Simulation summary

Compound	Space group	System	Functional	Remark	V/N [A^3/atom]	lab value
rhombohedral Al₂AsSb	No. 160	+1.5% (0001) biaxial strain	MACE-MPA-0 (machine-learned potential)	-	26.9	-
trigonal Pb₂HgSe₃	No. 164	-	PW91	-	27.9	-
cubic CaCu₅	No. 216	-	DFT-PBE	-	14.7	-
NbPSe	Immm	+2% uniaxial strain along [010]	PET-MAD-S 1.6 (machine-learned potential)	-	17.6	unstrained NbPSe (Immm): volume 17.15 Å³/atom (diffraction)
trigonal Si₃C₂Ge	No. 156	-	DFT-r2SCAN	-	13.1	-
hexagonal CrTi₆C₄Ge	No. 187	-	PET-OMat-S (machine-learned potential)	-	12.2	-
zinc blende HgSe	No. 216	-	DFT-PBE	doubtful	30.7	volume 28.15 Å³/atom (diffraction)
monoclinic SiO₂	No. 15	-	DFT-PBE	-	15.5	volume 17.22 Å³/atom (diffraction)
monoclinic InAlGa₂O₆	No. 8	ε_[100] = +1.2%, uniaxial	DFT-r2SCAN	-	10.7	-
monoclinic Sn₃GeSi₂N₈	No. 6	ε_[001] = +2%, uniaxial	SevenNet-0 (machine-learned potential)	-	14.0	-
orthorhombic PdCuSn₂	No. 58	-	WC	-	19.4	-
Hf3ZrN4	P-1	C2/m order with 42% unlike pairs	DFT-PBEsol	-	11.4	-
monoclinic Nb₂O₅	No. 11	-	PET-OMAD-S+D3(BJ) (machine-learned potential)	-	11.7	Nb2O5 (C2/c): volume 11.91 Å³/atom (diffraction)
3C-SiC	No. 216	+1% (001) biaxial strain	Tersoff (force field)	-	10.5	unstrained SiC (F-43m): volume 10.35 Å³/atom (diffraction)
GeSi2O6	C2	+0.5% uniaxial strain along [010]	DFT-PBE	-	13.7	-
TlAlPAs	Cc	-	PET-OMat-S (machine-learned potential)	-	25.6	-
rhombohedral Co₃PdSi₄	No. 146	-	DFT-PBEsol	-	11.4	-
A15 V₃Si	No. 223	-	PET-MAD-S 1.6 (machine-learned potential)	-	12.8	volume 13.30 Å³/atom (diffraction)
trigonal Sn₂Ge₅C	No. 156	-	MACE-MPA-0 (machine-learned potential)	-	23.3	-
orthorhombic BaSrZr₂O₆	No. 63	+0.8% (001) biaxial strain	rigid-ion Morse (force field)	-	14.7	-
orthorhombic IrAgCuIn	No. 47	-0.75% (001) biaxial strain	DFT-PBEsol	-	15.2	-
orthorhombic Sn₅S₂Se₂Te	No. 44	+1.5% (010) biaxial strain	PET-OMat-S (machine-learned potential)	-	28.8	-
orthorhombic Rb₂CrO₃	No. 64	-	PBE+U	-	20.1	-
trigonal MgSiP₂	No. 156	-	PET-OMat-S (machine-learned potential)	-	21.6	MgSiP2 (I-42d): volume 20.65 Å³/atom (diffraction)